[vdW-DF2] L12 AuCu3 (Pm-3m), at 8 GPa: cell volume per atom = 14 Å³/atom [expt.: AuCu3 (Pm-3m) at ambient pressure: volume 13.08 Å³/atom (diffraction)]
[r2SCAN meta-GGA] zirconium molybdenum carbide ZrMoC (I4_1md, #109): cell volume per atom = 15 Å³/atom
[DFT (PBEsol)] zinc-blende InP (F-43m), -1% uniaxial strain along [111]: cell volume per atom = 25 Å³/atom [expt.: unstrained InP (F-43m): volume 25.41 Å³/atom (diffraction)]
[MACE-MPA-0 (machine-learned potential)] potassium hexafluororuthenate(V) (R-3m, #166): cell volume per atom = 17 Å³/atom
[r2SCAN meta-GGA] hexagonal palladium monotelluride: cell volume per atom = 22 Å³/atom [expt.: volume 21.17 Å³/atom (diffraction)]
[DFT (PBEsol)] K2PtBr4 (P4/mmm), -1% biaxial strain in the (001) plane: cell volume per atom = 33 Å³/atom
[r2SCAN meta-GGA] B1 titanium(IV) carbide: cell volume per atom = 10 Å³/atom [expt.: volume 10.13 Å³/atom (diffraction)]
[r2SCAN meta-GGA] 2H-copper indium oxide (P6_3/mmc, #194): cell volume per atom = 14 Å³/atom [expt.: CuInO2 (R-3m): volume 13.60 Å³/atom (diffraction)]
[revPBE+D3(BJ)] zincblende cadmium monosulfide (F-43m, #216), +2% biaxial strain in the (111) plane: cell volume per atom = 25 Å³/atom [expt.: unstrained CdS (F-43m): volume 24.81 Å³/atom (diffraction)]
[DFT (PBE)] ordered Ta0.5Nb0.5W (Pmmm, #47): cell volume per atom = 17 Å³/atom
[DFT (PBEsol)] B1 calcium monotelluride: cell volume per atom = 31 Å³/atom [expt.: volume 31.93 Å³/atom (diffraction)]
[PET-OMat-S (machine-learned potential)] AuAg2Ga (P-6m2): cell volume per atom = 18 Å³/atom
[MACE-MPA-0 (machine-learned potential)] B1 tantalum(IV) carbide, +0.8% biaxial strain in the (001) plane: cell volume per atom = 11 Å³/atom [expt.: unstrained TaC (Fm-3m): volume 11.04 Å³/atom (diffraction)]
[DFT (PBEsol)] ordered Mg0.5Hg0.5S (P-4m2, #115), -2% biaxial strain in the (001) plane: cell volume per atom = 24 Å³/atom
[PET-OMAD-S (machine-learned potential)] niobium iron antimonide half-Heusler: cell volume per atom = 17 Å³/atom
[Vashishta (force field)] beta-cristobalite silicon(IV) oxide (I-42d, #122): cell volume per atom = 15 Å³/atom [expt.: SiO2 (P3121): volume 12.58 Å³/atom (diffraction)]